We ran LAK on wurtzite cadmium sulfide and found that its C33 is 87.4 GPa, its C44 is 17.6 GPa and its C66 is 16.4 GPa. Experiment gives it a C33 of 91.83 GPa (B4 (α-ZnS type), 300 K), a C44 of 15.04 GPa (hexagonal, single crystal, constant electric field) and a C66 of 16.05 GPa (hexagonal, single crystal).
When sodium iodide in No. 225 is calculated with RPBE, the C33 is 22.1 GPa, the C44 is 6.9 GPa and the C66 is 6.9 GPa. In experiments on it, the C44 is 7.33 GPa (cubic, single crystal).
We ran revPBE on PbF2 in Fm-3m and found that its C33 is 95.0 GPa, its C44 is 17.8 GPa and its C66 is 17.8 GPa. In experiments on it, the C44 is 20.84 GPa (single crystal, single-crystal elastic measurement).
We ran r²SCAN0 on ScF3 in Pm-3m and found that its C33 is 269 GPa, its C44 is 19.4 GPa and its C66 is 19.4 GPa.